When triclinic Cu1 Mo2 O8 Zn1 in P-1 is calculated with HSE06, the calculated Eg is 2.96 eV.
When orthorhombic S1 Se4 Sr5 in Immm is calculated with MGGAC, the calculated Eg is 3.12 eV.
We ran HSE06 on trigonal Cu3 S5 Sc3 Se1 in P31m and found that its calculated Eg is 1.94 eV.
When tetragonal B3 N5 Sb2 in I-4m2 (on the lattice of Al2B3N5) is calculated with HSE06, the calculated Eg is 0.00 eV.
We ran PBEsol+D3(BJ) on rhombohedral P1 S6 Sb1 Sn1 in R3 and found that its calculated Eg is 0.24 eV.
We ran HSE06 on orthorhombic Cd1 Cu2 Ge1 Se2 Te2 in Fmm2 and found that its calculated Eg is 0.60 eV.
We ran HSE06 on InAlB2N4 in I-42m and found that its calculated Eg is 4.20 eV.
We ran HISS on CuOF in C2/m (on the lattice of AgOF) and found that its calculated Eg is 0.32 eV.
When 2H-WS2 is calculated with r²SCAN, the calculated Eg is 1.21 eV. Measurements on it find a band gap of 1.4 eV (2H, bulk, indirect).
We ran PBEsol on rhombohedral Mo5 Ta2 in R-3m (+2% biaxial strain in the (10-10) plane, other dimensions held) and found that its calculated Eg is 0.00 eV.
When fcc Ar in Fm-3m (at 4 GPa) is calculated with B1WC, the calculated Eg is 10.65 eV. Experiment gives Ar (Fm-3m) at ambient pressure a band gap of 14.2 eV (exciton series limit in absorption and reflection).
We ran TM on orthorhombic Ag1 P1 S1 in Pnma (+1.5% shear strain between [010] and [100]) and found that its calculated Eg is 0.16 eV.